Simulation summary

* SrGaN in P4/nmm, (110) face, 10.7 Å slab: r2SCAN average nearest-neighbor distance ⟨d_NN⟩ 2.090 angstrom, film thickness measured between the outermost atomic centers 8.090 angstrom, shortest interatomic distance d_min 1.831 angstrom
* AgCd2AlS4 in Ama2: PET-OMat-S (machine-learned potential) V/N 23.9 A^3/atom
* VCl3 in R-3: vdW-DF2 theoretical bandgap energy 0.00 eV; vs experimental value: VCl3 (R-3): band gap 2.08 eV (film, 1 layer, 4.3 K, scanning tunnelling spectroscopy)
* Ti4Ru5Ge in P4/mmm, (101) surface, 9.0 Å film: rev-vdW-DF2 workfunction 3.77 eV
* BiO2 in C2/c, Zr substituting for Bi (6-fold site), 1 in 12: r2SCAN+D3(BJ)+SOC theoretical largest energy gap near the Fermi level 1.746 eV, theoretical energy gap between occupied and unoccupied states 0.000 eV; vs experimental value: undoped BiO2 (C2/c): band gap 2.0 eV (powder)
* CsLiCdO2 in P-1, (010) face, 22.5 Å slab: BLYP+D3(BJ) theoretical minimum direct energy gap 1.571 eV
* Sc4RhAu2Ag in R-3m, (10-10) face, 4.1 Å slab: r2SCAN workfunction 3.22 eV
* Ti3Ta2Ru4Co in P4mm: PET-OMat-S (machine-learned potential) G_Hill 74.60 GPa, E_VRH 199.8 GPa, C11 326.3 GPa, C12 134.0 GPa, C13 169.0 GPa, C33 271.7 GPa
* Zr2Nb, (100) thin film, ca. 8 Å thick, outermost niobium exchanged for tantalum: HSE06 theoretical bandgap energy 0.00 eV
* V5Ru6Si in Cmmm, neutral vacant vanadium site (next to 8 Ru and 6 V), 36-atom cell, μ_i = μ_i(pure element): OFR2 (remark: doubtful: it includes the strain energy of another functional's geometry) defect formation energy 1.35 eV
* NiAu7 in Fm-3m: HSE06 (remark: doubtful: the average over energy may be far from the value at the Fermi level itself, and can even change the other way) density of states within about 0.4 eV of the Fermi energy 0.283 states/eV per atom
* Sc2MoMn in P4mm, (110) face, 8.5 Å slab: HSE06 workfunction 3.57 eV
* CaScCu2Ga2 in P-3m1, neutral vacant copper site, 36-atom cell, μ_i = μ_i(pure element): PBEsol defect formation energy 1.38 eV
* CsCl-type VRu: SOGGA (remark: doubtful: it includes the strain energy of another functional's geometry) enthalpy of formation -0.21 eV/atom
* ScPd5Si in P4/mmm, neutral scandium self-interstitial, 28-atom cell, μ_i = μ_i(pure element): PBEsol defect formation energy -0.77 eV
* fergusonite LuNbO4 in C2/c, lead atom occupying a lutetium lattice site, 1 in every 4 substituted: HSE06 substitution energy 8.61 eV